{"compound": "Mn-Sn compound Mn3Sn", "space_group": "P6_3/mmc, No. 194", "system": "FM ordering", "method": "RPBE", "magnetization M [Bohr magnetons per atom]": 1.33}
{"compound": "spinel ZnCo2O4", "method": "PBE+U", "atomic volume [A^3/atom]": 9.7}
{"compound": "CSi3O8", "space_group": "Cmmm, No. 65", "method": "DFT-PBEsol", "lowest optical phonon frequency at Γ (imaginary shown as negative) [cm⁻¹]": -652.9, "mean high-frequency relative permittivity": 4.259, "long-wavelength index of refraction (isotropic average)": 2.064}
{"compound": "GeBi2Te4", "space_group": "R-3m, No. 166", "system": "-3% biaxial (0001) strain at constant perpendicular cell length", "method": "GFN1-xTB (tight binding)", "lowest optical phonon frequency at Γ (imaginary shown as negative) [cm⁻¹]": -150.7}
{"compound": "W-Ta compound W5Ta", "space_group": "Cmmm, No. 65", "method": "LAK", "remark": "doubtful: it includes the strain energy of another functional's geometry", "ΔHf [eV atom⁻¹]": -0.02}
{"compound": "Pt2S2SeTe", "space_group": "Cm", "system": "-3% uniaxial strain along [100], other dimensions held", "method": "DFT (LDA)", "theoretical band gap [eV]": 0.00}
{"compound": "double perovskite Cs2NaScCl6", "space_group": "Fm-3m", "method": "DFT-r2SCAN", "atomic volume [A^3/atom]": 28.9}
{"compound": "calcium cadmium arsenide CaCd2As2", "space_group": "P-3m1, No. 164", "method": "DFT-PBEsol", "atomic volume [A^3/atom]": 23.6, "observed": "volume 23.99 Å³/atom (diffraction)"}
{"compound": "Mg4Zn3O7", "space_group": "Cm", "system": "+3% uniaxial strain along [001]", "method": "rigid-ion Morse (force field)", "atomic volume [A^3/atom]": 9.5}
{"compound": "Tl2InCrF6", "space_group": "Fm-3m", "method": "PBE+U", "magnetization M [Bohr magnetons per atom]": 0.00}
{"compound": "tantalum niobium vanadium oxide TaNb2VO10", "space_group": "Pm, No. 6", "method": "DFT-PBEsol", "a [Å]": 3.924, "b lattice parameter [Å]": 3.772, "cell length c [Å]": 12.65, "theoretical density [g/cm³]": 5.123, "mean nearest-neighbour (NN) spacing [Å]": 1.827, "β (conventional cell) [degrees]": 90.05}
{"compound": "Li-Bi compound LiBi", "space_group": "P4/mmm, No. 123", "method": "DFT-PBE", "D(E) averaged from about 0.2 eV below to about 0.2 eV above EF [states/eV per atom]": 0.336, "⟨vF⟩ [10⁵ m/s]": 12.61, "direction-averaged ωp [eV]": 8.271, "ωp (basal plane) [eV]": 9.280, "intraband plasma energy for polarisation parallel to the c axis [eV]": 5.743, "orientationally averaged ρλ figure of merit [10⁻¹⁶ Ω m²]": 10.15}
{"compound": "tin platinum selenide SnPtSe4", "system": "atomically thin sheet, fixed SnPtS4 cell", "method": "DFT-PBE", "CBM depth below vacuum [eV]": 4.59}
{"compound": "yttrium scandium titanium oxide YScTi2O6", "space_group": "P-3m1, No. 164", "system": "fixed YScAl2O6 cell", "method": "DFT-PBE", "magnetization M [Bohr magnetons per atom]": 0.08}
{"compound": "Cd5BeS3Se3", "space_group": "P3m1", "method": "DFT-PBEsol", "electron band mass [mₑ]": 0.10}
{"compound": "Al4NP2Sb", "space_group": "P-4m2, No. 115", "method": "PET-OMAD-S (machine-learned potential)", "remark": "without LO-TO splitting", "top zone-centre optical mode [cm⁻¹]": 490}
{"compound": "Mo-Ti compound Mo3Ti", "space_group": "Pm-3n, No. 223", "method": "DFT-PBE", "theoretical density [g/cm³]": 8.695, "mean nearest-neighbour (NN) spacing [Å]": 2.596, "a [Å]": 5.043, "mean bond length between the Ti site and its 12 nearest neighbours [Å]": 2.819}
{"compound": "TaVS2Se2", "space_group": "P3m1, No. 156", "method": "PBE+D3(BJ)", "theoretical density [g/cm³]": 6.582, "mean nearest-neighbour (NN) spacing [Å]": 2.454, "a [Å]": 3.300, "cell length c [Å]": 12.14, "mean bond length between the V site and its 6 nearest neighbours [Å]": 2.437}
{"compound": "Ti-Rh-Co compound Ti2Rh3Co3", "space_group": "P-4m2, No. 115", "system": "+0.5% (001) biaxial strain", "method": "DFT-PBE", "magnetization M [Bohr magnetons per atom]": 0.21}
{"compound": "ordered In0.5GaAl0.5O3", "space_group": "Cm, No. 8", "method": "optB88-vdW", "remark": "doubtful: it includes the strain energy of another functional's geometry", "ΔHf [eV atom⁻¹]": -2.14}
{"compound": "tungsten sulfide WS3", "space_group": "P6/mmm, No. 191", "system": "under 1 GPa", "method": "DFT-r2SCAN", "theoretical band gap [eV]": 0.00}
{"compound": "Hf3TiCN3", "space_group": "P4mm", "method": "WC", "D(E) averaged from about 0.2 eV below to about 0.2 eV above EF [states/eV per atom]": 0.319}
{"compound": "ordered SnZr0.5Ti0.5O3", "space_group": "Amm2, No. 38", "method": "WC", "theoretical band gap [eV]": 1.45}
{"compound": "SnHfSi2O8", "space_group": "Cmmm", "system": "on the lattice of SnGeSi2O8", "method": "MACE-MPA-0 (machine-learned potential)", "lowest optical phonon frequency at Γ (imaginary shown as negative) [cm⁻¹]": 89.11}
{"compound": "AlB2-type VB2", "space_group": "P6/mmm", "method": "DFT (LDA)", "remark": "without LO-TO splitting", "top zone-centre optical mode [cm⁻¹]": 967}
{"compound": "ScGe2SbTe5", "space_group": "P3m1, No. 156", "system": "+0.5% strain applied along the [11-20] axis", "method": "PBE0", "theoretical direct band gap [eV]": 1.256}
{"compound": "Cs2CoP2O7", "space_group": "P-42_1m, No. 113", "method": "PBE+U", "atomic volume [A^3/atom]": 17.9}
{"compound": "lead silicide PbSi5", "space_group": "P3m1, No. 156", "method": "SevenNet-0 (machine-learned potential)", "remark": "doubtful: it relaxed to a cell whose proportions differ from the given one's by over 8%", "c11 [GPa]": 88.33, "c12 [GPa]": 38.54, "c13 [GPa]": 39.64, "c33 [GPa]": 75.13, "c44 [GPa]": -0.88}
{"compound": "B20 CoSi", "method": "PET-OMAD-S (machine-learned potential)", "atomic volume [A^3/atom]": 10.5}
{"compound": "lanthanum lutetium scandium oxide La2LuScO6", "space_group": "P-6m2, No. 187", "method": "DFT-PBEsol", "c13 [GPa]": 99.46, "c33 [GPa]": 204.2, "c44 [GPa]": 71.57, "Poisson's ratio νH in the Hill approximation": 0.314, "isotropic aggregate VP [km/s]": 5.909, "speed of sound (shear waves, polycrystal) [km/s]": 3.076}
{"compound": "indium gallium aluminum nitride InGa2Al3N6", "space_group": "Cm, No. 8", "system": "+1% strain applied along the [001] axis", "method": "DFT-r2SCAN", "a [Å]": 16.66, "b lattice parameter [Å]": 3.185, "cell length c [Å]": 5.245, "theoretical density [g/cm³]": 5.004, "mean nearest-neighbour (NN) spacing [Å]": 1.916, "minimum distance from N to its nearest neighbors [Å]": 1.854}
{"compound": "4H-Ge", "method": "DFT-PBEsol", "theoretical density [g/cm³]": 5.289, "mean nearest-neighbour (NN) spacing [Å]": 2.451, "a [Å]": 4.007, "cell length c [Å]": 13.12, "d_min(Ge–any atom) [Å]": 2.448, "observed": "a = 3.99, c = 13.107 Å (4-layer polytype, powder X-ray diffraction refinement); Ge (diamond, Fd-3m): density 5.32 g/cm³ (298 K)"}